DFT results

- B2 CuTi (space group Pm-3m): PET-OMat-S (machine-learned potential) formation enthalpy -0.1 eV per atom [experiment: CuTi (P4/nmm): formation enthalpy = -22.2 kJ/mol, or -0.115 eV/atom (powder, calorimetry)]
- BiCa2PSr (space group P4/mmm): r2SCAN (remark: doubtful: it includes the strain energy of another functional's geometry) formation enthalpy -1.1 eV per atom
- MgNiO2 (space group R-3m): PBE formation enthalpy -1.7 eV per atom
- ordered NiGe0.5Si0.5 (space group P21): PBE (remark: doubtful: it includes the strain energy of another functional's geometry) formation enthalpy -0.2 eV per atom